Computed values

With DFT (r2SCAN), we obtain for NbV<sub>4</sub>Sn (F-43m) a calculated SOC-corrected band gap of 0.00 eV.

With DFT (r2SCAN), we obtain for Mg<sub>7</sub>Pt<sub>2</sub>Au<sub>2</sub> (Imm2) a calculated SOC-corrected band gap of 0.00 eV.

With DFT (r2SCAN), we obtain for Na<sub>3</sub>Cd<sub>2</sub>IrO<sub>6</sub> (C2/m) a calculated SOC-corrected band gap of 0.00 eV.

Calculations on In<sub>2</sub>Te (P-3m1) with hybrid DFT (HSE06) yield a calculated SOC-corrected band gap of 0.00 eV.

With hybrid DFT (HSE06), we obtain for Y2CuTe4 (Fd-3m) a calculated SOC-corrected band gap of 0.00 eV.

With DFT (r2SCAN), we obtain for BaPt<sub>3</sub>AuGa (P-6m2) a calculated SOC-corrected band gap of 0.00 eV.

Calculations on Hf<sub>2</sub>Pd<sub>2</sub>Cu<sub>2</sub>InGa (P-4m2) with DFT (r2SCAN) yield a calculated SOC-corrected band gap of 0.00 eV.

With DFT (r2SCAN), we obtain for K<sub>4</sub>MgNp<sub>3</sub>O<sub>12</sub> (Im-3m) a calculated SOC-corrected band gap of 1.21 eV.

With DFT (r2SCAN), we obtain for HfPdCu4 (F-43m) a calculated SOC-corrected band gap of 0.00 eV.

With DFT (r2SCAN), we obtain for HfTi<sub>3</sub>Cu<sub>2</sub> (P4mm) a calculated SOC-corrected band gap of 0.00 eV.

With DFT (r2SCAN), we obtain for La<sub>8</sub>RhPt<sub>2</sub> (C2/m) a calculated SOC-corrected band gap of 0.00 eV.

With DFT (r2SCAN), we obtain for WRu2Ir (Cmcm) a calculated SOC-corrected band gap of 0.00 eV.

With r2SCAN+U, we obtain for CrPoO<sub>2</sub> (R-3m) a calculated SOC-corrected band gap of 0.00 eV.

Calculations on Ta<sub>4</sub>Nb<sub>3</sub>Fe (P4/mmm) with DFT (r2SCAN) yield a calculated SOC-corrected band gap of 0.00 eV.

Calculations on Sr<sub>3</sub>Au<sub>8</sub>Sn<sub>3</sub> (Pnnm) with DFT (r2SCAN) yield a calculated SOC-corrected band gap of 0.00 eV.

With DFT (r2SCAN), we obtain for NiPt<sub>8</sub>Ga<sub>2</sub> (C2/m) a calculated SOC-corrected band gap of 0.00 eV.

With DFT (r2SCAN), we obtain for Mn<sub>2</sub>Ir<sub>5</sub>GeB<sub>2</sub> (P4/mbm) a calculated SOC-corrected band gap of 0.00 eV.

With DFT (r2SCAN), we obtain for HfNi14Ga (P4/mmm) a calculated SOC-corrected band gap of 0.00 eV.

Measurements on AuIn2 (Fm-3m) find a band gap of 0 eV (a metal, no gap). With DFT (r2SCAN), we obtain for AuIn<sub>2</sub> (P2<sub>1</sub>/m) a calculated SOC-corrected band gap of 0.00 eV.

With DFT (r2SCAN), we obtain for Sr<sub>3</sub>LaAu<sub>4</sub> (Im-3m) a calculated SOC-corrected band gap of 0.00 eV.

Calculations on Sr4YTe5 (I4/m) with r2SCAN+rVV10 yield a calculated SOC-corrected band gap of 0.00 eV.

Calculations on K<sub>2</sub>Sc<sub>2</sub>Bi<sub>2</sub>S (I4/mmm) with hybrid DFT (HSE06) yield a calculated SOC-corrected band gap of 0.00 eV.

With DFT (r2SCAN), we obtain for Sr<sub>2</sub>PdPt<sub>2</sub> (Immm) a calculated SOC-corrected band gap of 0.00 eV.

Calculations on NpBeP (P6<sub>3</sub>/mmc) with DFT (r2SCAN) yield a calculated SOC-corrected band gap of 0.00 eV.

With DFT (r2SCAN), we obtain for V<sub>12</sub>NiSn<sub>3</sub> (Pmmm) a calculated SOC-corrected band gap of 0.00 eV.

Calculations on Au<sub>2</sub>ZnIn<sub>2</sub> (Pmmn) with DFT (r2SCAN) yield a calculated SOC-corrected band gap of 0.00 eV.

Calculations on Ca<sub>3</sub>Ag<sub>2</sub>Sn (P4/mmm) with DFT (r2SCAN) yield a calculated SOC-corrected band gap of 0.00 eV.

Calculations on Ba<sub>3</sub>LaPa<sub>2</sub>N<sub>6</sub> (C2/m) with DFT (r2SCAN) yield a calculated SOC-corrected band gap of 0.00 eV.

With DFT (r2SCAN), we obtain for Ni<sub>15</sub>CuSn<sub>4</sub> (P4/mmm) a calculated SOC-corrected band gap of 0.00 eV.

With DFT (r2SCAN), we obtain for Y<sub>3</sub>Mg<sub>2</sub>Ir<sub>2</sub>PtZn (Amm2) a calculated SOC-corrected band gap of 0.00 eV.

With DFT (r2SCAN), we obtain for Ag5NpS5 (C2/m) a calculated SOC-corrected band gap of 0.00 eV.

With hybrid DFT (HSE06), we obtain for Li3Pd2Sb (I41/amd) a calculated SOC-corrected band gap of 0.00 eV.